SevenNet-l3i5 (machine-learned potential) predicts that KLaRu$_2$O$_6$ (P4/mmm) has a G$_{VRH}$ of 58.60 GPa, an E$_{Hill}$ of 157.4 GPa, an elastic tensor component C$_{11}$ of 270.5 GPa, an elastic tensor component C$_{12}$ of 93.32 GPa, an elastic tensor component C$_{13}$ of 132.5 GPa and an elastic tensor component C$_{33}$ of 251.1 GPa. Stillinger-Weber (force field) gives ordered ZnS$_{0.5}$Se$_{0.5}$ (P3m1) a G$_{VRH}$ of 34.33 GPa, an E$_{Hill}$ of 90.61 GPa, an elastic tensor component C$_{11}$ of 122.5 GPa, an elastic tensor component C$_{12}$ of 61.50 GPa, an elastic tensor component C$_{13}$ of 59.74 GPa and an elastic tensor component C$_{33}$ of 150.3 GPa. SevenNet-l3i5 (machine-learned potential) predicts that SrZrI$_2$ (P$\bar{3}$m1) has a G$_{VRH}$ of 23.24 GPa, an E$_{Hill}$ of 58.96 GPa, an elastic tensor component C$_{11}$ of 68.95 GPa, an elastic tensor component C$_{12}$ of 30.79 GPa, an elastic tensor component C$_{13}$ of 27.40 GPa and an elastic tensor component C$_{33}$ of 72.49 GPa. PET-OMat-S (machine-learned potential) predicts that TaW$_2$Re (F$\bar{4}$3m) has a G$_{VRH}$ of 136.4 GPa, an E$_{Hill}$ of 352.7 GPa, an elastic tensor component C$_{11}$ of 483.8 GPa, an elastic tensor component C$_{12}$ of 183.3 GPa, an elastic tensor component C$_{44}$ of 127.9 GPa and a polycrystalline Poisson's ratio ν (Hill average) of 0.293. DFT (PBEsol) gives cubic perovskite SrTiO$_3$ a G$_{VRH}$ of 117.4 GPa, an E$_{Hill}$ of 290.6 GPa, an elastic tensor component C$_{11}$ of 348.5 GPa, an elastic tensor component C$_{12}$ of 103.2 GPa and an elastic tensor component C$_{44}$ of 114.0 GPa. In experiments on it, the shear modulus is 112.8 GPa (pulse-echo ultrasonics at ambient conditions), the Young's modulus is 267 GPa, the C11 is 322 GPa (cubic perovskite, resonant ultrasound spectroscopy), the C12 is 100.64 GPa (cubic, single crystal, 298 K) and the C44 is 121.5 GPa (single crystal, 300 K). MACE-MPA-0 (machine-learned potential) gives TiCrC (R3m) a G$_{VRH}$ of 54.58 GPa, an E$_{Hill}$ of 147.2 GPa, an elastic tensor component C$_{11}$ of 310.4 GPa, an elastic tensor component C$_{12}$ of 123.5 GPa, an elastic tensor component C$_{13}$ of 128.5 GPa and an elastic tensor component C$_{33}$ of 159.7 GPa. DFT (PBE) predicts that ordered Sn$_{0.5}$Si$_{0.5}$O$_2$ (F$\bar{4}$3m) has a G$_{VRH}$ of 24.13 GPa, an E$_{Hill}$ of 66.89 GPa, an elastic tensor component C$_{11}$ of 113.9 GPa, an elastic tensor component C$_{12}$ of 90.06 GPa and an elastic tensor component C$_{44}$ of 38.57 GPa. EAM (force field) gives Fe$_2$PtPd (I4/mmm) a G$_{VRH}$ of 55.79 GPa, an E$_{Hill}$ of 152.8 GPa, an elastic tensor component C$_{11}$ of 256.5 GPa, an elastic tensor component C$_{12}$ of 172.2 GPa, an elastic tensor component C$_{13}$ of 179.1 GPa and an elastic tensor component C$_{33}$ of 201.4 GPa. DFT-LDA predicts that InN (remark: doubtful) has a G$_{VRH}$ of 55.20 GPa, an E$_{Hill}$ of 147.1 GPa, an elastic tensor component C$_{11}$ of 226.6 GPa, an elastic tensor component C$_{12}$ of 117.5 GPa, an elastic tensor component C$_{13}$ of 96.87 GPa and an elastic tensor component C$_{33}$ of 237.4 GPa. Experimentally, it has a C12 of 104 GPa (wurtzite, 300 K). Experimentally, InN (P63mc) has a C11 of 225 GPa (film, grazing-incidence inelastic x-ray scattering), a C13 of 108 GPa (film, grazing-incidence inelastic x-ray scattering) and a C33 of 265 GPa (film, grazing-incidence inelastic x-ray scattering). r2SCAN meta-GGA predicts that InGaAlSb$_3$ (P6$_3$mc) has a G$_{VRH}$ of 27.98 GPa, an E$_{Hill}$ of 70.76 GPa, an elastic tensor component C$_{11}$ of 91.46 GPa, an elastic tensor component C$_{12}$ of 33.22 GPa and an elastic tensor component C$_{13}$ of 22.83 GPa. SevenNet-l3i5 (machine-learned potential) gives MgMn2Te3 (P-3m1) a G$_{VRH}$ of 14.35 GPa, an E$_{Hill}$ of 38.37 GPa, an elastic tensor component C$_{11}$ of 70.12 GPa, an elastic tensor component C$_{12}$ of 37.46 GPa, an elastic tensor component C$_{13}$ of 27.24 GPa and an elastic tensor component C$_{33}$ of 44.29 GPa. PET-OMat-S (machine-learned potential) gives LuW$_6$Sn$_6$ (P6/mmm) a G$_{VRH}$ of 67.54 GPa, an E$_{Hill}$ of 176.5 GPa, an elastic tensor component C$_{11}$ of 262.6 GPa, an elastic tensor component C$_{12}$ of 118.4 GPa, an elastic tensor component C$_{13}$ of 77.57 GPa and an elastic tensor component C$_{33}$ of 296.9 GPa. PET-OMAD-S (machine-learned potential) predicts that BeZn$_4$S$_5$ (I$\bar{4}$m2) has a G$_{VRH}$ of 38.19 GPa, an E$_{Hill}$ of 98.69 GPa, an elastic tensor component C$_{11}$ of 137.3 GPa, an elastic tensor component C$_{12}$ of 34.15 GPa, an elastic tensor component C$_{13}$ of 63.42 GPa and an elastic tensor component C$_{33}$ of 115.3 GPa. MACE-MPA-0 (machine-learned potential) gives Cu$_2$GaAl$_2$ (P3m1) a G$_{VRH}$ of 34.98 GPa, an E$_{Hill}$ of 93.65 GPa, an elastic tensor component C$_{11}$ of 147.4 GPa, an elastic tensor component C$_{12}$ of 85.50 GPa, an elastic tensor component C$_{13}$ of 54.66 GPa and an elastic tensor component C$_{33}$ of 186.9 GPa. MACE-MPA-0 (machine-learned potential) predicts that Th2AlAu3 (P-6m2) has a G$_{VRH}$ of 34.23 GPa, an E$_{Hill}$ of 92.23 GPa, an elastic tensor component C$_{11}$ of 184.0 GPa, an elastic tensor component C$_{12}$ of 107.1 GPa, an elastic tensor component C$_{13}$ of 75.75 GPa and an elastic tensor component C$_{33}$ of 97.32 GPa. r2SCAN meta-GGA gives geikielite (MgTiO$_3$) a G$_{VRH}$ of 95.18 GPa, an E$_{Hill}$ of 242.5 GPa, an elastic tensor component C$_{11}$ of 344.9 GPa, an elastic tensor component C$_{12}$ of 145.5 GPa and an elastic tensor component C$_{13}$ of 91.31 GPa. MACE-MPA-0 (machine-learned potential) predicts that HfTiGe2 (Pmma) has a G$_{VRH}$ of 29.27 GPa, an E$_{Hill}$ of 81.62 GPa, a polycrystalline Poisson's ratio ν (Hill average) of 0.394, a polycrystalline longitudinal elastic wave velocity v$_l$ of 4.370 km s⁻¹, a polycrystalline transverse sound velocity of 1.825 km s⁻¹ and a Debye temperature from elastic constants of 236.5 K. PBE+D3(BJ) predicts that Hg$_3$S$_2$Se (C2) (remark: doubtful) has a G$_{VRH}$ of 13.77 GPa, an E$_{Hill}$ of 34.48 GPa, a polycrystalline Poisson's ratio ν (Hill average) of 0.252, a polycrystalline longitudinal elastic wave velocity v$_l$ of 2.227 km s⁻¹, a polycrystalline transverse sound velocity of 1.283 km s⁻¹ and a Debye temperature from elastic constants of 145.8 K. PET-OMat-S (machine-learned potential) predicts that Hf$_3$Si$_3$N$_8$ (R$\bar{3}$m) has a G$_{VRH}$ of 134.3 GPa, an E$_{Hill}$ of 337.4 GPa, an elastic tensor component C$_{11}$ of 416.9 GPa, an elastic tensor component C$_{12}$ of 141.2 GPa, an elastic tensor component C$_{13}$ of 122.1 GPa and an elastic tensor component C$_{33}$ of 471.4 GPa. MACE-MPA-0 (machine-learned potential) predicts that ordered Mg$_{0.2}$Zn$_{0.8}$O (I$\bar{4}$m2) has a G$_{VRH}$ of 43.05 GPa, an E$_{Hill}$ of 116.0 GPa, an elastic tensor component C$_{11}$ of 204.1 GPa, an elastic tensor component C$_{12}$ of 68.00 GPa, an elastic tensor component C$_{13}$ of 111.8 GPa and an elastic tensor component C$_{33}$ of 151.5 GPa. MACE-MPA-0 (machine-learned potential) gives Mg3ZnO4 (Pm-3m) a G$_{VRH}$ of 99.88 GPa, an E$_{Hill}$ of 247.1 GPa and a total-energy difference E − E_C2/m of -2.77 meV/atom. SevenNet-0+D3(BJ) (machine-learned potential) predicts that ordered Hf$_{0.75}$Zr$_{0.25}$Se$_2$ (P$\bar{4}$2m) has a G$_{VRH}$ of 12.34 GPa, an E$_{Hill}$ of 35.63 GPa, an elastic tensor component C$_{11}$ of 148.9 GPa, an elastic tensor component C$_{12}$ of 91.70 GPa, an elastic tensor component C$_{13}$ of 80.38 GPa and an elastic tensor component C$_{33}$ of 148.4 GPa. PET-OMAD-S+D3(BJ) (machine-learned potential) gives PtSn$_2$Nb$_2$S$_{10}$ (Cm) a G$_{VRH}$ of 24.99 GPa and an E$_{Hill}$ of 63.36 GPa. PET-MAD-S 1.6 (machine-learned potential) predicts that YGa$_2$Al$_3$N$_6$ (Cm) has a G$_{VRH}$ of 84.18 GPa, an E$_{Hill}$ of 218.3 GPa, a polycrystalline Poisson's ratio ν (Hill average) of 0.297, a polycrystalline longitudinal elastic wave velocity v$_l$ of 7.966 km s⁻¹, a polycrystalline transverse sound velocity of 4.282 km s⁻¹ and a Debye temperature from elastic constants of 624.2 K. PET-OMat-S (machine-learned potential) predicts that InGa2TiSb4 (Pmm2) has a G$_{VRH}$ of 10.27 GPa, an E$_{Hill}$ of 28.43 GPa, a polycrystalline Poisson's ratio ν (Hill average) of 0.384, a polycrystalline longitudinal elastic wave velocity v$_l$ of 3.277 km s⁻¹, a polycrystalline transverse sound velocity of 1.421 km s⁻¹ and a Debye temperature from elastic constants of 150.2 K. PBE+D4 gives alpha-MgH$_2$ (P4$_2$/mnm) a G$_{VRH}$ of 35.40 GPa, an E$_{Hill}$ of 84.79 GPa, an elastic tensor component C$_{11}$ of 68.08 GPa, an elastic tensor component C$_{12}$ of 33.12 GPa and an elastic tensor component C$_{13}$ of 25.08 GPa. r2SCAN+rVV10 predicts that cubic perovskite CsCdCl$_3$ has a G$_{VRH}$ of 18.42 GPa, an E$_{Hill}$ of 47.72 GPa, an elastic tensor component C$_{11}$ of 70.69 GPa, an elastic tensor component C$_{12}$ of 22.93 GPa and an elastic tensor component C$_{44}$ of 15.47 GPa. PET-OMAD-S (machine-learned potential) predicts that TaNbN2 (Imm2) has a G$_{VRH}$ of 193.9 GPa, an E$_{Hill}$ of 479.9 GPa, a polycrystalline Poisson's ratio ν (Hill average) of 0.237, a polycrystalline longitudinal elastic wave velocity v$_l$ of 6.923 km s⁻¹, a polycrystalline transverse sound velocity of 4.064 km s⁻¹ and a Debye temperature from elastic constants of 609.2 K. SevenNet-l3i5 (machine-learned potential) predicts that MnFePt$_6$ (Fm$\bar{3}$m) has a G$_{VRH}$ of 91.00 GPa, an E$_{Hill}$ of 242.7 GPa, an elastic tensor component C$_{11}$ of 326.5 GPa, an elastic tensor component C$_{12}$ of 201.5 GPa, an elastic tensor component C$_{44}$ of 117.1 GPa and a polycrystalline Poisson's ratio ν (Hill average) of 0.334. DFT (PBE) predicts that WSi$_3$O$_8$ (C2/m) (remark: doubtful) has a G$_{VRH}$ of 166.5 GPa, an E$_{Hill}$ of 412.5 GPa, a polycrystalline Poisson's ratio ν (Hill average) of 0.239, a polycrystalline longitudinal elastic wave velocity v$_l$ of 8.892 km s⁻¹, a polycrystalline transverse sound velocity of 5.208 km s⁻¹ and a Debye temperature from elastic constants of 828.7 K. PBE+D3(BJ) gives HfZrCl4F4 (P2) a G$_{VRH}$ of 5.72 GPa and an E$_{Hill}$ of 14.43 GPa. DFT-LDA gives In$_2$AlSb$_3$ (P3m1) a G$_{VRH}$ of 25.49 GPa, an E$_{Hill}$ of 65.30 GPa, an elastic tensor component C$_{11}$ of 87.94 GPa, an elastic tensor component C$_{12}$ of 32.65 GPa and an elastic tensor component C$_{13}$ of 27.78 GPa.